formula  symmetry  system  lab value  functional  remark  result
CuSnP  Pnma  -  -  HSE06+D3  -  energy of formation -0.1 eV/atom
VS  P63/mmc  -  density = 4.89 g/cm³ (hexagonal, theoretical density)  DFT (r2SCAN)  -  density 4.40 g/cm³; energy above competing phases -95 meV/atom; cohesive energy 5.13 eV/atom
HfAgSn2  P4/nmm  -  -  PET-MAD, harmonic, on a structure that the potential relaxed and DFT didn't  -  lowest optical phonon at Γ (negative if imaginary) by a learned potential 65 cm⁻¹; highest phonon at Γ without the LO shift by a learned potential 171 cm⁻¹; lowest phonon among the waves that double the cell (negative if imaginary) by a learned potential 33 cm⁻¹; most imaginary phonon (negative, or 0 if there is none) by a learned potential 0 cm⁻¹; top of the phonon spectrum by a learned potential 187 cm⁻¹; mean phonon frequency by a learned potential 115 cm⁻¹
ZrMo2O6  P21/c  -  -  DFT (r2SCAN)  -  density 6.12 g/cm³; energy above competing phases 22 meV/atom; cohesive energy 6.41 eV/atom; states at Fermi level 0.11 per eV per atom
PdGeAs2  Pmc21  -  -  r2SCAN+rVV10  -  volume 19 Å³/atom
Co2Sc2Se5  C2/m  -  -  r2SCAN+rVV10  -  density 4.92 g/cm³; energy above competing phases 77 meV/atom; cohesive energy 4.70 eV/atom
Sb2SiSe5  C2/m  -  -  HSE06+D3  -  volume 26 Å³/atom
Hf2O3Se  P-1  -  -  r2SCAN+rVV10  -  density 9.19 g/cm³; energy above competing phases 76 meV/atom; cohesive energy 7.31 eV/atom
Sr4Sb2O9  P21/c  -  -  DFT (r2SCAN)  -  density 5.70 g/cm³; energy above competing phases 18 meV/atom; cohesive energy 5.04 eV/atom
ZrGe2  Cmcm  -  volume = 17.78 Å³/atom (diffraction)  DFT (r2SCAN)  -  volume 18 Å³/atom
HfAs2  Pnma  -  -  r2SCAN+rVV10  -  energy of formation -0.9 eV/atom
WGaSi  Cmce  -  -  DFT (r2SCAN)  -  net moment 0.0 μB/atom
Ti3V2N5  P63/mmc  double counting: following, bands: pbesol, kelvin: 600  -  PBEsol+DMFT at 600 K, paramagnetic  -  paramagnet's gap by DMFT 0.0 eV
Ag5TiS4  P-1  -  -  r2SCAN+rVV10  the magnetic order is undecided  largest atomic moment 0.12 μB; magnetisation 0.01 T; size of the spin polarisation at Fermi level 6 %; lead of parallel spins over the best other order 0.0 meV per magnetic atom
Fe2Co4AlSi  P4/mmm  -  -  DFT (r2SCAN)  -  shear modulus 124 GPa; Young's modulus 314 GPa
Ta2CuB2  P2/c  -  -  DFT (r2SCAN)  -  density 13.03 g/cm³; energy above competing phases 46 meV/atom; cohesive energy 7.10 eV/atom; states at Fermi level 0.24 per eV per atom
AuNbSe4  C2/m  -  -  r2SCAN+rVV10  -  density 7.22 g/cm³; energy above competing phases 17 meV/atom; cohesive energy 4.11 eV/atom; states at Fermi level 0.10 per eV per atom
AgZn2InSe4  P-3m1  -  -  r2SCAN+rVV10  -  calculated least direct gap 0.64 eV
Zn7Al2Sn2GeTe8  P-4m2  (201) slab  -  r2SCAN+rVV10  may be polar  surface energy 0.6 J/m2
ThTaN3  Pnma  -  -  B3LYP  -  energy of formation -1.7 eV/atom
Mn4Rh2IrPt  I4/mmm  -  -  DFT (r2SCAN)  -  volume 14 Å³/atom
Li7Ni2N3  P-3m1  -  -  DFT (r2SCAN)  -  energy of formation -0.4 eV/atom
As2Te3  I213  -  -  DFT (r2SCAN)  -  shear modulus 1 GPa; Young's modulus 1 GPa
TiSe2  R3m  -  -  r2SCAN+rVV10  -  bulk modulus 38 GPa
NiScF7  P21  -  -  DFT (r2SCAN)  -  net moment 0.0 μB/atom
LaMoO4  P4/nmm  -  -  r2SCAN+U  -  calculated band gap 2.0 eV
LaTa2NbN6  I4/mmm  -  -  DFT (r2SCAN)  -  density 9.00 g/cm³; energy above competing phases 157 meV/atom; cohesive energy 6.69 eV/atom; states at Fermi level 0.08 per eV per atom
Cu4(SO4)Se  P4/n  -  -  r2SCAN+rVV10  -  energy of formation -0.7 eV/atom
RuWO4N  Cc  -  -  r2SCAN+rVV10  -  density 7.65 g/cm³; energy above competing phases 182 meV/atom; cohesive energy 5.89 eV/atom; states at Fermi level 0.11 per eV per atom
AlSiSe  R-3m  -  -  r2SCAN+rVV10  -  density 3.17 g/cm³; energy above competing phases -18 meV/atom; cohesive energy 4.33 eV/atom
BaCaPd2O5  R3  -  -  DFT (r2SCAN)  -  energy of formation -1.7 eV/atom
YBiIn2O6  R3  -  -  r2SCAN+rVV10  -  net moment 0.0 μB/atom